First-principles data

- MnBiAsO₅ (P-1, no. 2): HSE06 V/N 14 Å³/atom
- NbCo₂ (P6₃/mmc, no. 194), -3% (10-10) biaxial strain: r²SCAN (remark: doubtful) V/N 13 Å³/atom; vs lab value: unstrained NbCo2 (Fd-3m): volume = 12.95 Å³/atom (diffraction)
- MgCdY₆Al₄ (P4/mmm, no. 123): HSE12 V/N 24 Å³/atom
- Na₂ZnSnSe₄ (I-42m, no. 121): GGA-PBEsol V/N 23 Å³/atom